Calculated properties

At the DFT (PBEsol) level, hexagonal-diamond germanium (uniaxial strain ∥ [11-20]: -1%) shows a lowest optical phonon at the zone centre (negative if imaginary) of 47.53 cm⁻¹.
At the MACE-MPA-0+D3(BJ) (machine-learned potential) level, tetragonal ScB2AlN4 (P-42m) shows a lowest optical phonon at the zone centre (negative if imaginary) of 245.0 cm⁻¹.
At the GFN1-xTB (tight binding) level, tetragonal Ti2CN (P4/mmm) (uniaxial strain ∥ [100]: +2%) shows a volume of 9.6 Å³ per atom.
At the revPBE level, hexagonal InAg2 (P63/mmc) shows a volume of 20.7 Å³ per atom.
According to PBE+D3(BJ), trigonal ordered GaTe0.5Se0.5 (P3m1) (under biaxial strain of +2.4% in the (0001) plane) has an energy relative to the unstrained cell of 7.913 meV/atom and a mean in-plane stress, positive in tension of 1.991 GPa.
According to HSE06@PBE, a 2D slab of MgGeBr6 has an ionization potential of 7.94 eV.
At the DFT-LDA level, tetragonal SnCdSTe (P4/mmm) shows a formation energy of -0.31 eV per atom.
At the r2SCAN meta-GGA level, cubic NdSmLi2 (Fm-3m) shows a net magnetic moment of 2.81 μB per atom.
According to DFT (PBE), hexagonal ordered Ru2Ge0.5Sn0.5 (P-6) has a formation energy of 0.24 eV per atom.
As measured, HfO2 (P21/c) has a volume of 11.53 Å³/atom (diffraction). According to DFT (PBE), HfO2 (P42/nmc) has a volume of 11.2 Å³ per atom.
At the DFT (PBE) level, rhombohedral InBN2 (R-3m) shows a hole mass (harmonic mean over directions) of 0.484 m_e.
According to DFT (PBEsol), orthorhombic Cd3SeTe2 (Imm2) (+2.25% biaxial (001) strain at constant perpendicular cell length) has a mean distance to the nearest neighbour of 2.738 Å, a shortest distance from Se to its first shell of neighbours of 2.678 Å and a longest distance from Se to its first shell of neighbours of 2.718 Å.
According to SCAN, monoclinic Hf3SiO8 (P2/m) has a computed smallest direct gap of 3.501 eV.
According to HSE06 hybrid DFT, orthorhombic In2Sc2YN5 (Imm2) has a computed band gap of 2.32 eV.
At the DFT (PBEsol) level, cubic LaSe (lanthanum monoselenide) (Fm-3m) (same cell size and shape as LaS) shows a mean distance to the nearest neighbour of 2.903 Å and a mean distance from the Se site to its 6 nearest neighbours of 2.903 Å.
At the PET-OMAD-S (machine-learned potential) level, tetragonal VMoN2 (P4/mmm) (at a pressure of 20 GPa) shows a volume of 8.7 Å³ per atom.